First-principles data

formula & space group & system & lab value & method & remark & result \\
\hline
CdZnS$_{2}$ (cadmium zinc sulfide) & Ima2 & -1.5% biaxial strain parallel to (100) & - & Stillinger-Weber (force field) & - & ΔE vs. the undeformed cell 4.433 meV atom⁻¹; mean in-plane normal stress in the tension-positive convention -2.200 GPa \\
SrAl$_{2}$HfO$_{6}$ (strontium aluminum hafnium oxide) & P4/mmm & - & - & PBEsol & - & direction-averaged hole mass m$_{h}$ (harmonic mean) 1.855 m_e \\
Si$_{5}$GeN$_{8}$ & Cc & - & - & revPBE+D3(BJ) & - & conduction-band effective mass 0.60 m_e \\
rock-salt BaSe & Fm-3m & +2.4% biaxial strain in the (001) plane, other dimensions held & unstrained BaSe (Fm-3m): highest zone-centre phonon = 100 cm⁻¹ (infrared reflection TO mode) & rev-vdW-DF2 & without LO-TO splitting & highest phonon wavenumber at q = 0 (without LO–TO splitting) 112 cm-1 \\